double perovskite strontium copper tungstate was studied in r2SCAN meta-GGA, where its bulk-to-shear modulus ratio equals 2.38, its longitudinal acoustic velocity equals 5.64 km/s, its transverse acoustic velocity equals 2.93 km/s, its mean sound speed equals 3.28 km/s, its Debye temperature equals 422 K and its glass limit of κ_lat equals 1.2 W/(m K). Measurements on it find a Debye temperature of 361 K (polycrystal, calorimetric, T^3 term of the heat capacity below 10 K). orthorhombic iridium disulphide (IrS2) in Pnma, no. 62 was studied in r2SCAN meta-GGA, where its bulk-to-shear modulus ratio equals 1.68, its longitudinal acoustic velocity equals 5.41 km/s, its transverse acoustic velocity equals 3.12 km/s, its mean sound speed equals 3.46 km/s, its Debye temperature equals 402 K and its glass limit of κ_lat equals 0.99 W/(m K). Within r2SCAN meta-GGA, orthorhombic TiW intermetallic in Pmmn, no. 59 is found to have a bulk-to-shear modulus ratio of 2.70, a longitudinal acoustic velocity of 4.92 km/s, a transverse acoustic velocity of 2.45 km/s, a mean sound speed of 2.75 km/s, a Debye temperature of 324 K and a glass limit of κ_lat of 0.85 W/(m K). Zr10RhSb5 in I422 was studied in r2SCAN meta-GGA (remark: metallic, and in good metals electrons carry most of the heat), where its bulk-to-shear modulus ratio equals 2.20, its longitudinal acoustic velocity equals 5.04 km/s, its transverse acoustic velocity equals 2.68 km/s, its mean sound speed equals 3.00 km/s, its Debye temperature equals 320 K and its glass limit of κ_lat equals 0.74 W/(m K). Within r2SCAN+U, KMnF4 in P21/c is found to have a bulk-to-shear modulus ratio of 2.54, a longitudinal acoustic velocity of 4.44 km/s, a transverse acoustic velocity of 2.25 km/s, a mean sound speed of 2.53 km/s, a Debye temperature of 310 K and a glass limit of κ_lat of 0.85 W/(m K). Within r2SCAN meta-GGA, La2SiO5 in P21/c is found to have a bulk-to-shear modulus ratio of 1.82, a longitudinal acoustic velocity of 5.52 km/s, a transverse acoustic velocity of 3.11 km/s, a mean sound speed of 3.46 km/s, a Debye temperature of 420 K and a glass limit of κ_lat of 1.1 W/(m K). TaNbVRu in P4mm was studied in r2SCAN meta-GGA (remark: metallic, and in good metals electrons carry most of the heat), where its bulk-to-shear modulus ratio equals 2.37, its longitudinal acoustic velocity equals 5.65 km/s, its transverse acoustic velocity equals 2.94 km/s, its mean sound speed equals 3.28 km/s, its Debye temperature equals 391 K and its glass limit of κ_lat equals 1.0 W/(m K). Within r2SCAN meta-GGA, orthorhombic FeNi5Al6 intermetallic in Cmmm, no. 65 (remark: metallic, and in good metals electrons carry most of the heat) is found to have a bulk-to-shear modulus ratio of 1.85, a longitudinal acoustic velocity of 7.00 km/s, a transverse acoustic velocity of 3.93 km/s, a mean sound speed of 4.37 km/s, a Debye temperature of 572 K and a glass limit of κ_lat of 1.6 W/(m K). Within r2SCAN meta-GGA, Pt6AuZn5 in Immm (remark: metallic, and in good metals electrons carry most of the heat) is found to have a bulk-to-shear modulus ratio of 3.22, a longitudinal acoustic velocity of 4.17 km/s, a transverse acoustic velocity of 1.95 km/s, a mean sound speed of 2.20 km/s, a Debye temperature of 268 K and a glass limit of κ_lat of 0.75 W/(m K). Within r2SCAN meta-GGA, cubic copper cobalt chromium sulfide CuCoCr4S8 in F-43m, no. 216 (remark: metallic, and in good metals electrons carry most of the heat) is found to have a bulk-to-shear modulus ratio of 2.32, a longitudinal acoustic velocity of 6.02 km/s, a transverse acoustic velocity of 3.15 km/s, a mean sound speed of 3.52 km/s, a Debye temperature of 407 K and a glass limit of κ_lat of 1.0 W/(m K). Zr5Ru3 in P4/mmm was studied in r2SCAN meta-GGA (remark: metallic, and in good metals electrons carry most of the heat), where its bulk-to-shear modulus ratio equals 2.18, its longitudinal acoustic velocity equals 5.43 km/s, its transverse acoustic velocity equals 2.90 km/s, its mean sound speed equals 3.24 km/s, its Debye temperature equals 364 K and its glass limit of κ_lat equals 0.89 W/(m K). trigonal titanium vanadium aluminum carbide TiV3Al2C2 in P3m1, no. 156 was studied in r2SCAN meta-GGA (remark: metallic, and in good metals electrons carry most of the heat), where its bulk-to-shear modulus ratio equals 1.28, its longitudinal acoustic velocity equals 8.70 km/s, its transverse acoustic velocity equals 5.38 km/s, its mean sound speed equals 5.93 km/s, its Debye temperature equals 766 K and its glass limit of κ_lat equals 2.0 W/(m K). orthorhombic ScAg3In intermetallic in Cmcm, no. 63 was studied in r2SCAN meta-GGA (remark: metallic, and in good metals electrons carry most of the heat), where its bulk-to-shear modulus ratio equals 3.88, its longitudinal acoustic velocity equals 3.88 km/s, its transverse acoustic velocity equals 1.70 km/s, its mean sound speed equals 1.92 km/s, its Debye temperature equals 215 K and its glass limit of κ_lat equals 0.57 W/(m K). tetragonal distrontium rhodate (Sr2RhO4) in I4_1/acd, no. 142 was studied in r2SCAN meta-GGA, where its bulk-to-shear modulus ratio equals 2.25, its longitudinal acoustic velocity equals 5.94 km/s, its transverse acoustic velocity equals 3.14 km/s, its mean sound speed equals 3.51 km/s, its Debye temperature equals 437 K and its glass limit of κ_lat equals 1.2 W/(m K). Measurements on it find a Debye temperature of 440 K (roughly, from the low-temperature heat capacity, on a single crystal). CuFeF6 in R-3 was studied in r2SCAN+U, where its bulk-to-shear modulus ratio equals 0.81, its longitudinal acoustic velocity equals 4.71 km/s, its transverse acoustic velocity equals 3.22 km/s, its mean sound speed equals 3.51 km/s, its Debye temperature equals 457 K and its glass limit of κ_lat equals 1.2 W/(m K). Within r2SCAN meta-GGA, monoclinic strontium gallium phosphide Sr3Ga2P4 in C2/c, no. 15 is found to have a bulk-to-shear modulus ratio of 1.70, a longitudinal acoustic velocity of 4.97 km/s, a transverse acoustic velocity of 2.85 km/s, a mean sound speed of 3.17 km/s, a Debye temperature of 323 K and a glass limit of κ_lat of 0.70 W/(m K). Within r2SCAN+rVV10, trigonal lead bismuth selenide Pb2Bi2Se5 in P-3m1, no. 164 is found to have a bulk-to-shear modulus ratio of 1.70, a longitudinal acoustic velocity of 3.00 km/s, a transverse acoustic velocity of 1.73 km/s, a mean sound speed of 1.92 km/s, a Debye temperature of 186 K and a glass limit of κ_lat of 0.38 W/(m K). tetragonal calcium yttrium telluride CaY4Te5 in I4/m, no. 87 was studied in r2SCAN+rVV10 (remark: metallic, and in good metals electrons carry most of the heat), where its bulk-to-shear modulus ratio equals 2.17, its longitudinal acoustic velocity equals 4.17 km/s, its transverse acoustic velocity equals 2.23 km/s, its mean sound speed equals 2.49 km/s, its Debye temperature equals 240 K and its glass limit of κ_lat equals 0.50 W/(m K). Ba2Zn(BO3)2 in C2/m was studied in r2SCAN meta-GGA, where its bulk-to-shear modulus ratio equals 2.63, its longitudinal acoustic velocity equals 4.82 km/s, its transverse acoustic velocity equals 2.42 km/s, its mean sound speed equals 2.71 km/s, its Debye temperature equals 347 K and its glass limit of κ_lat equals 0.99 W/(m K). monoclinic CdSeO4·H2O in P2_1/c, no. 14 was studied in r2SCAN meta-GGA, where its bulk-to-shear modulus ratio equals 1.89, its longitudinal acoustic velocity equals 3.76 km/s, its transverse acoustic velocity equals 2.10 km/s, its mean sound speed equals 2.34 km/s, its Debye temperature equals 307 K and its glass limit of κ_lat equals 0.86 W/(m K). tetragonal lanthanum nickel germanide La5Ni2Ge in I4/mcm, no. 140 was studied in r2SCAN meta-GGA (remark: metallic, and in good metals electrons carry most of the heat), where its bulk-to-shear modulus ratio equals 4.08, its longitudinal acoustic velocity equals 3.16 km/s, its transverse acoustic velocity equals 1.36 km/s, its mean sound speed equals 1.53 km/s, its Debye temperature equals 153 K and its glass limit of κ_lat equals 0.37 W/(m K). hexagonal lanthanum platinum aluminum germanide La3PtAl3Ge2 in P-62m, no. 189 was studied in r2SCAN meta-GGA (remark: metallic, and in good metals electrons carry most of the heat), where its bulk-to-shear modulus ratio equals 3.58, its longitudinal acoustic velocity equals 3.93 km/s, its transverse acoustic velocity equals 1.77 km/s, its mean sound speed equals 2.00 km/s, its Debye temperature equals 210 K and its glass limit of κ_lat equals 0.52 W/(m K). orthorhombic strontium lanthanum manganese oxide SrLaMnO4 in Cmcm, no. 63 was studied in r2SCAN+U (remark: metallic, and in good metals electrons carry most of the heat), where its bulk-to-shear modulus ratio equals 2.10, its longitudinal acoustic velocity equals 6.27 km/s, its transverse acoustic velocity equals 3.38 km/s, its mean sound speed equals 3.78 km/s, its Debye temperature equals 472 K and its glass limit of κ_lat equals 1.3 W/(m K). Within r2SCAN+rVV10, monoclinic Mn1 P1 S4 in C2/m, no. 12 (remark: metallic, and in good metals electrons carry most of the heat) is found to have a bulk-to-shear modulus ratio of 1.34, a longitudinal acoustic velocity of 5.18 km/s, a transverse acoustic velocity of 3.17 km/s, a mean sound speed of 3.50 km/s, a Debye temperature of 398 K and a glass limit of κ_lat of 0.94 W/(m K). orthorhombic B2 C2 Mg1 in Pnnm, no. 58 was studied in r2SCAN meta-GGA, where its bulk-to-shear modulus ratio equals 1.16, its longitudinal acoustic velocity equals 11.2 km/s, its transverse acoustic velocity equals 7.10 km/s, its mean sound speed equals 7.81 km/s, its Debye temperature equals 1109 K and its glass limit of κ_lat equals 3.2 W/(m K). Y2Ni2Ga in Cmmm was studied in r2SCAN meta-GGA (remark: metallic, and in good metals electrons carry most of the heat), where its bulk-to-shear modulus ratio equals 2.26, its longitudinal acoustic velocity equals 4.73 km/s, its transverse acoustic velocity equals 2.50 km/s, its mean sound speed equals 2.79 km/s, its Debye temperature equals 312 K and its glass limit of κ_lat equals 0.76 W/(m K). Within r2SCAN meta-GGA, Ag3Zn2In in Pmmn (remark: metallic, and in good metals electrons carry most of the heat) is found to have a bulk-to-shear modulus ratio of 3.11, a longitudinal acoustic velocity of 3.69 km/s, a transverse acoustic velocity of 1.75 km/s, a mean sound speed of 1.97 km/s, a Debye temperature of 228 K and a glass limit of κ_lat of 0.60 W/(m K). triclinic C14H16N6NiO4S2 in P-1, no. 2 was studied in r2SCAN+rVV10, where its bulk-to-shear modulus ratio equals 1.94, its longitudinal acoustic velocity equals 3.88 km/s, its transverse acoustic velocity equals 2.15 km/s, its mean sound speed equals 2.39 km/s, its Debye temperature equals 328 K and its glass limit of κ_lat equals 0.97 W/(m K). Within r2SCAN+U, Sr2LaWO6 in C2/m is found to have a bulk-to-shear modulus ratio of 3.09, a longitudinal acoustic velocity of 5.37 km/s, a transverse acoustic velocity of 2.55 km/s, a mean sound speed of 2.87 km/s, a Debye temperature of 346 K and a glass limit of κ_lat of 0.95 W/(m K). beta-K2SO4-type Cs2SeO4 in Pnma was studied in r2SCAN meta-GGA, where its bulk-to-shear modulus ratio equals 2.08, its longitudinal acoustic velocity equals 3.01 km/s, its transverse acoustic velocity equals 1.63 km/s, its mean sound speed equals 1.82 km/s, its Debye temperature equals 194 K and its glass limit of κ_lat equals 0.45 W/(m K). Within r2SCAN meta-GGA, Sc2Se3 in R-3 is found to have a bulk-to-shear modulus ratio of 1.59, a longitudinal acoustic velocity of 4.76 km/s, a transverse acoustic velocity of 2.78 km/s, a mean sound speed of 3.09 km/s, a Debye temperature of 316 K and a glass limit of κ_lat of 0.68 W/(m K). triclinic C5H7CdCl2N3O3 in P-1, no. 2 was studied in r2SCAN+rVV10, where its bulk-to-shear modulus ratio equals 2.64, its longitudinal acoustic velocity equals 3.52 km/s, its transverse acoustic velocity equals 1.77 km/s, its mean sound speed equals 1.98 km/s, its Debye temperature equals 263 K and its glass limit of κ_lat equals 0.78 W/(m K).